Simulation summary

1. stannite-type CuZn2GaS4, mobile electrons: HSE06+SOC largest ratio of power factor to scattering time at room temperature 1.8 ×10¹⁰ W/(m K² s), largest ratio of power factor to scattering time at 600 K 4.9 ×10¹⁰ W/(m K² s), largest ratio of power factor to scattering time at 900 K 8.8 ×10¹⁰ W/(m K² s)
2. NdCrOS2 [C2/m], at 600 K: r2SCAN meta-GGA lattice thermal conductivity along the a axis within a single 100 nm grain 2.5 W/mK, phonon thermal conductivity in the b direction inside one 100 nm grain 4.6 W/mK, single-grain lattice thermal conductivity κ_l (c axis, 100 nm grain) 2.0 W/mK
3. RuIn3 [P4_2/mnm]: r2SCAN meta-GGA d_NN(Ru–In) 2.65 Å
4. Ni: r2SCAN meta-GGA relative volume increase due to zero-point motion 0.55 % of volume, volume V at room temperature 10.64 Å3/atom, ρ(300 K) 9.16 g/cm³, bulk modulus without zero-point or thermal effects 218 GPa, bulk modulus B at 0 K 213 GPa, bulk modulus B at room temperature 208 GPa; vs expt.: volume 10.94 Å³/atom (293 K, diffraction), density 8.9 g/cm³ (fcc, 298 K), bulk modulus 183 GPa (isothermal)